Computed values

| formula | space group | case | theory | calculated direct band gap [eV] | observed |
|---|---|---|---|---|---|
| Pb2SSe | P4mm | (110) surface, 15.3 Å film | DFT (LDA) | 0.702 | bulk PbS0.5Se0.5 (alloy, Fm-3m): band gap 0.33 eV (300 K) |